First-principles data

crystal; symmetry; case; theory; remark; result; expt.
In2NSb; Cm; -3.6% uniaxial strain along [100]; DFT (PBEsol); -; "longest distance from N to its first shell of neighbours 2.251 Å; mean transverse strain 1.141 %"; -
Al2NP; R3m; +2.4% biaxial strain in the (0001) plane; PET-OMat-S+D3(BJ) (machine-learned potential); without LO-TO splitting; top optical phonon 645 cm-1; -
ScAl3O6; P-3m1; -2% biaxial strain in the (0001) plane; DFT (PBE); -; calculated smallest direct gap 4.557 eV; -
ordered Hf0.6Zr0.4N; C2/m; +4.5% biaxial strain in the (001) plane; SCAN; -; calculated band gap 0.00 eV; -
tantalum disilicide (TaSi2); I4/mmm; -; DFT (r2SCAN); -; density of states within about 0.2 eV of the Fermi level 0.264 states/eV per atom; -
BeZn3S4; P3m1; -1% biaxial strain in the (11-20) plane; PBEsol+D3; -; mean electron mass 0.21 m_e; -
Pb2HfSnO6; P4/mmm; at 16 GPa; DFT (PBEsol); -; calculated smallest direct gap 2.480 eV; -
α-tungsten monoboride; I41/amd; -1.6% biaxial strain in the (001) plane; DFT (r2SCAN); -; volume 10.2 Å³/atom; unstrained WB (I41/amd): volume = 10.27 Å³/atom (diffraction)